Crystal & Space group & experiment & Functional & Remark & Result \\
\hline
Na5ErMo4O16 (sodium erbium molybdenum oxide) & I4_1/a, No. 88 & - & HSE06 & - & optical permittivity ε_opt 3.03; optical refractive index 1.74; linear birefringence 0.016; normal-incidence reflectivity from ε_∞ 0.073; optical polarizability 35.0 Å³ per formula unit \\
In5AgSe4S4 & P-42m, No. 111 & - & HSE06 & - & optical permittivity ε_opt 6.16; optical refractive index 2.48; linear birefringence 0.022; normal-incidence reflectivity from ε_∞ 0.181; optical polarizability 56.6 Å³ per formula unit \\
PrP5 (praseodymium phosphide) & P2_1/m, No. 11 & - & r2SCAN & - & optical permittivity ε_opt 11.1; ε_ion 2.37; optical refractive index 3.33; linear birefringence 0.223; normal-incidence reflectivity from ε_∞ 0.290; optical polarizability 24.2 Å³ per formula unit \\
SnMg2GeN4 & Pmn2_1, No. 31 & - & r2SCAN & - & optical permittivity ε_opt 5.12; ε_ion 4.05; optical refractive index 2.26; linear birefringence 0.154; normal-incidence reflectivity from ε_∞ 0.150; optical polarizability 14.1 Å³ per formula unit \\
mullite-type Ga4Bi2O9 & - & refractive index 2.113 (at 580 nm, middle principal value, prism method) & r2SCAN & has imaginary modes & optical permittivity ε_opt 4.30; optical refractive index 2.07; linear birefringence 0.059; normal-incidence reflectivity from ε_∞ 0.122; optical polarizability 24.4 Å³ per formula unit; wavenumber of the highest-lying longitudinal polar phonon 876 cm^-1 \\
GdY15O24 (gadolinium yttrium oxide) & C2, No. 5 & - & r2SCAN and HSE06 & - & optical permittivity ε_opt 3.52; ε_ion 9.09; optical refractive index 1.88; linear birefringence 0.001; normal-incidence reflectivity from ε_∞ 0.093; optical polarizability 65.3 Å³ per formula unit \\
SrCeN2 (strontium cerium nitride) & R-3m, No. 166 & - & HSE06 & - & optical permittivity ε_opt 7.23; optical refractive index 2.69; linear birefringence 0.316; normal-incidence reflectivity from ε_∞ 0.210; optical polarizability 11.1 Å³ per formula unit \\
GaPO2S2 & C2, No. 5 & - & HSE06 & - & optical permittivity ε_opt 3.54; optical refractive index 1.88; linear birefringence 0.131; normal-incidence reflectivity from ε_∞ 0.093; optical polarizability 12.4 Å³ per formula unit \\
NaNO2 & Imm2, No. 44 & refractive index 1.3455 (single crystal, at 576.2 nm, least principal value) & HSE06 & - & optical permittivity ε_opt 2.13; optical refractive index 1.46; linear birefringence 0.278; normal-incidence reflectivity from ε_∞ 0.035; optical polarizability 3.38 Å³ per formula unit \\
Ag3CrF6 (silver chromium fluoride) & R-3c, No. 167 & - & r2SCAN+U and HSE06 & - & optical permittivity ε_opt 2.68; ε_ion 4.38; optical refractive index 1.64; linear birefringence 0.051; normal-incidence reflectivity from ε_∞ 0.058; optical polarizability 12.4 Å³ per formula unit \\
Ba3SeS2 & P-3m1, No. 164 & - & r2SCAN and r2SCAN+rVV10 & - & optical permittivity ε_opt 4.55; ε_ion 7.86; optical refractive index 2.13; linear birefringence 0.002; normal-incidence reflectivity from ε_∞ 0.131; optical polarizability 26.2 Å³ per formula unit \\
Ta6Sr3Si4O26 & P-62m, No. 189 & - & HSE06 & - & optical permittivity ε_opt 3.56; optical refractive index 1.89; linear birefringence 0.138; normal-incidence reflectivity from ε_∞ 0.094; optical polarizability 58.0 Å³ per formula unit \\